Ca2N5PW (Ima2) by the Wannier-Mott model (on r2SCAN's masses and permittivity) (remark: by the Wannier-Mott model) => calculated E_b of the optical-gap exciton 0.15 eV
C4Cl3N5S3 (P2_1/m) by r2SCAN+D4 => ρ_calc 2.08 g/cm³, ΔE vs. competing phases 256 meV/atom
rhombohedral perovskite CoLaO3 by r²SCAN => ΔH_f -2.5 eV per atom; vs experiment: formation enthalpy -1232 kJ/mol (powder, 298.15 K, acid solution calorimetry)
Al(SeO3)Cl·6H2O (R3) by r2SCAN+rVV10 => mean atomic volume 9 A^3/atom
O3Tl2 (C2/m) by r²SCAN => magnetic moment 0.0 μ_B/atom
AlCoZr (Cmcm) by r²SCAN => bulk elastic modulus 121 GPa
SeV (P6_3/mmc) by r²SCAN => mean atomic volume 18 A^3/atom; vs experiment: volume 16.59 Å³/atom (diffraction)
CoHK2O5V (P2_1) by r2SCAN+U => mean atomic volume 16 A^3/atom
Li2Sr4Mg6N7 (P3m1) by r2SCAN+rVV10 => mean atomic volume 15 A^3/atom
MoRu2Sb (I4/mmm) by r²SCAN => ΔH_f 0.1 eV per atom
AlGa3 (Cm) by r²SCAN => mean atomic volume 19 A^3/atom
F2Mn9O8 (P2) by r2SCAN+U => maximum magnetic moment on an individual atom 4.00 μ_B, magnetic polarization J 0.00 T, min(E_non-FM) − E_FM -153 meV per magnetic atom
HfKO6Re (Ima2) by HSE06 => calculated direct gap E_g^dir 3.51 eV
B2CdMg2 (R-3m) by r²SCAN => bulk elastic modulus 88 GPa
InNaSn3 (P2/m) by r²SCAN => ρ_calc 5.16 g/cm³, ΔE vs. competing phases 49 meV/atom, cohesive energy 2.77 eV per atom, density of states at the Fermi level 0.06 per eV per atom
RaSrHf2O6 (Cmmm) by r2SCAN, of the electrons alone, at long wavelengths => refractive index (RI) 2.061, birefringence δ 0.011
AgC6LiMg2 (P-1) by r²SCAN => ρ_calc 2.56 g/cm³, cohesive energy 4.98 eV per atom
Mg5O4Te (P4/nmm) by r2SCAN+rVV10 => calculated energy band gap 1.6 eV
Mn6NdSi6Zr2 (I4/mmm) by r²SCAN => ρ_calc 6.02 g/cm³, ΔE vs. competing phases 38 meV/atom, density of states at the Fermi level 0.37 per eV per atom
F7PPb (P-1) by r2SCAN+rVV10 => mean atomic volume 12 A^3/atom
Li2O2Zn (P3_221) by HSE06 => calculated direct gap E_g^dir 4.40 eV
delafossite AgN2Ta by HSE06 => calculated energy band gap 1.8 eV
half-Heusler GdPtSb by r2SCAN+rVV10 => mean atomic volume 24 A^3/atom
CuMnO7P2 (C2) by r2SCAN+U => mean atomic volume 11 A^3/atom
LaPtSn (F-43m) by r²SCAN => mean atomic volume 27 A^3/atom; vs experiment: LaPtSn (Pnma): volume 23.63 Å³/atom (diffraction)
FePTa (Pnma) by LDA => ΔH_f -1.0 eV per atom
Al3Mo (Immm) by r²SCAN => maximum magnetic moment on an individual atom 0.52 μ_B, magnetic polarization J 0.00 T, modulus of the electron spin polarization P(E_F) 0.0 %, min(E_non-FM) − E_FM -14 meV per magnetic atom
O3U (P2/m) by r²SCAN => bulk elastic modulus 46 GPa
MgMnS2 (R-3m) by r²SCAN => magnetic moment 0.0 μ_B/atom
F6NaTc (R-3) by r²SCAN => maximum magnetic moment on an individual atom 1.10 μ_B, magnetic polarization J 0.20 T, min(E_non-FM) − E_FM 1 meV per magnetic atom
MgPd2In (Fm-3m) by GGA-PBE => calculated energy band gap 0.0 eV
Fe4Na3O8 (P1) by r²SCAN => maximum magnetic moment on an individual atom 3.45 μ_B, magnetic polarization J 0.05 T, min(E_non-FM) − E_FM -392 meV per magnetic atom